We ran PBE0@PBE on InGaAl2Sb4 [Pm] (-1.5% uniaxial strain along [001]) and found that its theoretical minimum direct band gap is 1.352 eV. We ran r²SCAN on Ni<sub>2</sub>Ru<sub>3</sub>CoSi<sub>3</sub> [#119] and found that its net magnetic moment μ is 0.42 Bohr magnetons per atom. We ran LDA on V<sub>2</sub>Hf<sub>3</sub>Te<sub>10</sub> [#164] and found that its spin polarization P close to the Fermi level is 31.99 % and its largest local magnetic moment (spin contribution) is 1.124 Bohr magnetons. When ordered Ga<sub>0.4</sub>Al<sub>0.6</sub>P<sub>0.6</sub>As<sub>0.4</sub> [#160] is calculated with PBE+D3(BJ), the theoretical bandgap is 1.19 eV. When rutile (titanium(IV) oxide) is calculated with PBE (remark: doubtful), the minimum optical phonon frequency ω<sub>min</sub> at the Γ point (imaginary modes negative) is -92.60 cm⁻¹. We ran SevenNet-0 (machine-learned potential) on Al<sub>8</sub>CuNiIr<sub>2</sub> [#21] and found that its K<sub>0</sub> is 103 GPa. We ran PET-OMAD-S (machine-learned potential) on ordered Si<sub>1.5</sub>Ge<sub>0.5</sub>C [#119] and found that its G<sub>H</sub> is 77.32 GPa, its VRH-averaged elastic modulus E is 198.0 GPa, its stiffness matrix element C11 is 221.9 GPa, its stiffness matrix element C12 is 96.43 GPa, its stiffness matrix element C13 is 119.3 GPa and its stiffness matrix element C33 is 248.1 GPa. When SnRu<sub>2</sub>Sr<sub>3</sub>O<sub>9</sub> [#123] (biaxially strained by +2% in the (110) plane) is calculated with PBE, the lattice strain Δd/d<sub>0</sub> of the (110) planes is -1.453 %. When Ni<sub>2</sub>FeCo [#99] (uniaxial [001] strain of +1%) is calculated with MACE-MPA-0 (machine-learned potential), the cell volume per atom is 11.2 A^3/atom. We ran PBEsol on ZnHgAsBr [#160] and found that its density is 6.038 g/cc, its nearest-neighbor distance averaged over all atoms is 2.503 Å, its lattice parameter a is 4.397 Å, its unit cell dimension c is 20.73 Å and its ⟨d⟩ from the Hg site to its 3 NNs is 2.544 Å. When Al<sub>4</sub>Ga<sub>4</sub>Ni<sub>4</sub>Y [#139] is calculated with PBE, the cell volume per atom is 14.5 A^3/atom. We ran rSCAN on ordered Mg<sub>0.5</sub>Zn<sub>0.5</sub>O [#156] (biaxially strained by -1.5% in the (0001) plane) and found that its strain energy is 3.952 meV per atom and its avg. in-plane stress (+ = tension) is -3.454 GPa. We ran PBE0 on ordered Hf<sub>0.25</sub>Zr<sub>0.25</sub>Ti<sub>0.5</sub>O<sub>2</sub> [#21] (uniaxial [010] strain of +2%) and found that its theoretical bandgap is 4.53 eV. We ran PBE+D3(BJ) on ordered In<sub>0.25</sub>Ga<sub>0.75</sub>Se [#156] and found that its cell volume per atom is 25.6 A^3/atom. When ordered Ca<sub>0.5</sub>Sr<sub>0.5</sub>SnO<sub>3</sub> [#123] is calculated with MS2, the effective mass of electrons is 0.22 m₀. We ran PBE on GeBiGaSe<sub>4</sub> [#119] (under 3 GPa) and found that its dilatation ΔV/V is -5.339 %. We ran PET-MAD-S 1.6 (machine-learned potential) on MgCaTe<sub>2</sub>Se<sub>8</sub> [#82] (under 4 GPa) and found that its cell volume per atom is 24.6 A^3/atom. When ordered W<sub>0.5</sub>Mo<sub>0.5</sub>O<sub>3</sub> [#123] is calculated with WC (remark: doubtful), the electronic density of states near the Fermi level (within about 0.2 eV) is 0.087 states/eV per atom. When h-boron nitride [#194] is calculated with GFN1-xTB (tight binding) (remark: without LO-TO splitting), the maximum zone-center phonon frequency (no LO-TO splitting) is 1255 cm⁻¹. Experiment gives it a highest zone-centre phonon of 1366 cm⁻¹ (hexagonal, AA' stacking, Raman spectroscopy). When M'-dysprosium orthotantalate is calculated with MACE-MPA-0 (machine-learned potential) (remark: not the ground state), the cell volume per atom is 12.6 A^3/atom. In the lab, it shows a volume of 12.36 Å³/atom (diffraction). We ran revPBE on MnCuLi<sub>4</sub>O<sub>4</sub> [#10] and found that its net magnetic moment μ is 0.34 Bohr magnetons per atom. When In<sub>4</sub>Cu [#12] (under 6 GPa) is calculated with RPBE, the electronic density of states near the Fermi level (within about 0.2 eV) is 0.402 states/eV per atom. When Ni<sub>2</sub>MnFe<sub>3</sub>B<sub>6</sub> [#38] is calculated with PBE, the cell volume per atom is 8.1 A^3/atom. We ran GFN1-xTB (tight binding) on Si<sub>2</sub>CGe [#8] (biaxially strained by -3.6% in the (010) plane) and found that its electronic density of states near the Fermi level (within about 0.2 eV) is 0.040 states/eV per atom, its strain energy is 36.64 meV per atom and its avg. in-plane stress (+ = tension) is -10.31 GPa. When VFeBa<sub>2</sub>O<sub>6</sub> [#25] (ε = -2.4% along [100], all other strain components zero) is calculated with LDA, the electronic density of states near the Fermi level (within about 0.2 eV) is 0.257 states/eV per atom, the spin polarization P close to the Fermi level is -43.27 % and the largest local magnetic moment (spin contribution) is 3.115 Bohr magnetons. We ran HSE03 on SrTiO3 [Imma] and found that its theoretical minimum direct band gap is 3.156 eV. As measured, SrTiO3 (cubic perovskite, Pm-3m) has a smallest direct gap of 3.77 eV (single crystal, 300 K, spectroscopic ellipsometry). We ran PBE on cubic indium mononitride and found that its transverse acoustic velocity v<sub>T</sub> in polycrystalline form is 2.807 km/s and its Debye characteristic temperature from elastic data is 371.1 K. Experiment gives InN (wurtzite, P63mc) a Debye temperature of 660 K (calorimetric, calorimetry). We ran PBEsol on cubic trivanadium silicide (biaxially strained by +1% in the (001) plane) and found that its cell volume per atom is 12.7 A^3/atom. When unstrained V3Si (Pm-3n) is measured, the volume is 13.24 Å³/atom (diffraction). When orthorhombic nickel monogermanide [#62] (biaxially strained by +1% in the (001) plane) is calculated with PBEsol, the lattice parameter a is 5.374 Å, the unit cell dimension b is 3.473 Å, the unit cell dimension c is 5.669 Å, the density is 8.243 g/cc, the nearest-neighbor distance averaged over all atoms is 2.330 Å and the shortest Ni–neighbor distance in the first coordination shell is 2.330 Å. When NiGe (Pnma) is measured, a = 5.4, b = 3.45, c = 5.85 Å (powder, X-ray diffraction, on the paper's own axes). We ran PBEsol on vacancy-ordered double perovskite Cs2TeCl6 [Fm-3m] (+2% biaxial strain in the (001) plane) and found that its strain energy is 1.305 meV per atom and its avg. in-plane stress (+ = tension) is 0.315 GPa. When Co<sub>5</sub>CrTa<sub>2</sub>B<sub>2</sub> [#127] is calculated with PBE, the formation energy is -0.34 eV atom⁻¹. When Ti<sub>8</sub>Li<sub>3</sub>O<sub>16</sub> [#115] (uniaxial [001] strain of +1.5%) is calculated with optB88-vdW, the electronic density of states near the Fermi level (within about 0.4 eV) is 0.291 states/eV per atom.